First-principles data

- Na2LiAlH6 (Fm-3m): r2SCAN V/N 9.7 A^3/atom
- PrNiBC (P4/nmm): r2SCAN V/N 13.4 A^3/atom
- KBrO3 (P213): r2SCAN V/N 19.0 A^3/atom; vs experiment: KBrO3 (R3m): volume 16.95 Å³/atom (diffraction)
- LiVO$_2$(OH)$_2$ (P2$_1$): r2SCAN V/N 13.3 A^3/atom